First-principles data

Formula  Space group  System  Functional  Remark  Result  lab value
Mg2Zn3O5  Imm2  N substituting for O (site 3 of 3), 10% N  PBEsol+D3  doubtful  net spin magnetization integrated over the cell 1 μB; largest on-site spin moment 0.652 μB  -
CdHgTe2  P3m1, trigonal  (11-20) surface plane, 6.9 Å thick film  PET-MAD-S 1.6 (machine-learned potential)  -  γ_surf 0.23 J/m^2  -
titania(B)  C2/m, monoclinic  (001) surface plane, 12.5 Å thick film  r2SCAN+rVV10  doubtful: it includes the strain energy of another functional's geometry  γ_surf 0.78 J/m^2  TiO2 (rutile, P42/mnm): mean surface energy = 2.2 J/m² (calorimetry)
W2Mo  I4/mmm  (001) surface, 18.9 Å film  optB88-vdW  -  work function φ 4.40 eV  -
Ga2AlP2As  P3m1  (11-20) surface, 3.9 Å film  r2SCAN+D3(BJ)-ATM  -  ionization potential (IP) 5.87 eV  -
Li7Au2N3  R-3m, rhombohedral  -  PET-MAD-S 1.6 (machine-learned potential)  -  bulk modulus K 71 GPa  -
Li2MnCoAs2  P-4m2, tetragonal  (001) surface plane, 12.5 Å thick film  PBE  doubtful  work function φ 2.86 eV  -
TiSiC2  P63mc  (11-20) surface, 8.1 Å film  HSE06  -  calculated smallest valence-to-conduction band gap at the same k-point 1.400 eV  -
Ga3Al2Sb5  Imm2, orthorhombic  (100) surface plane, 8.7 Å thick film  PBEsol  -  γ_surf 0.59 J/m^2  -
CuAg3O2  R-3m  -  PBE+U  -  volume 17.5 Å^3/atom  -
AlIr  R-3m, rhombohedral  -  PET-MAD-S 1.6 (machine-learned potential)  -  volume 14.2 Å^3/atom  -
InGa2Al2N5  Cm, monoclinic  -  PET-OMat-S+D3(BJ) (machine-learned potential)  -  volume 11.8 Å^3/atom  -
Ga3Al2As4Sb  Cm  neutral Al vacancy (next to 4 As), 30-atom cell  r²SCAN  doubtful: the moment doesn't fit the electron count, so bands are partly filled on this k-mesh  net spin magnetization integrated over the cell 0.556 μB; largest on-site spin moment 0.119 μB  -
SiGe  Pmm2, orthorhombic  arsenic substituting for germanium (next to 4 Si), 1 out of 16  GFN1-xTB (tight binding)  -  calculated largest gap near E_F 0.356 eV; calculated energy gap between occupied and unoccupied states 0.000 eV  Si0.5Ge0.5 (alloy, amorphous): optical gap = 1.45 eV (film, hydrogenated a-Si,Ge:H, about 50 at.% Ge, glow discharge, Tauc plot)
Ga3AlIn2Sb6  Cm, monoclinic  -  r2SCAN+rVV10  doubtful: the cells may differ in a second way, such as a distortion that only some of them made, so their differences needn't come from the stated change  N(E) within ~0.4 eV of E_F 0.379 states/eV per atom  -
half-Heusler ScNiSb  -  -  PBEsol  -  volume 18.3 Å^3/atom  -
InAlN2  P3m1, trigonal  (11-20) surface plane, 9.9 Å thick film  PBEsol  -  ionization potential (IP) 5.34 eV  -
TiZrNTe2  -  hafnium substituting for zirconium in a sheet, 1 out of 7  PBEsol  -  substitution energy 0.20 eV  -
HfNb5N6  P-6m2, hexagonal  -  r²SCAN  -  length of lattice vector a 2.991 Å; c lattice constant 16.70 Å  -
W2Mo2Se7Te  Pm, monoclinic  -  rev-vdW-DF2  -  length of lattice vector a 6.890 Å; cell parameter along the b axis 3.334 Å; c lattice constant 11.55 Å  -
AgCu2Sn  P21/m  (010) surface, 8.7 Å film  r²SCAN  -  N(E) within ~0.2 eV of E_F 0.290 states/eV per atom  -
CaCuP  P63/mmc  -  r²SCAN  -  length of lattice vector a 4.014 Å; c lattice constant 7.902 Å  a = 4.06, c = 7.811 Å (powder XRD)
BiInTe3  C2/m, monoclinic  2D sheet, 2 ML  PBE+D3(BJ)  doubtful: the cells may differ in a second way, such as a distortion that only some of them made, so their differences needn't come from the stated change  nearest-neighbor distance averaged over all atoms 2.957 Å; out-of-plane distance between the outermost atoms 17.61 Å; mean layer spacing 10.01 Å  -
cadmium germanium arsenide (CdGeAs2)  -  (110) surface slab, slab thickness of about 8 Å, indexed in the ordered cell, As atoms nearest the surface replaced with N  r²SCAN  -  EA 4.32 eV  -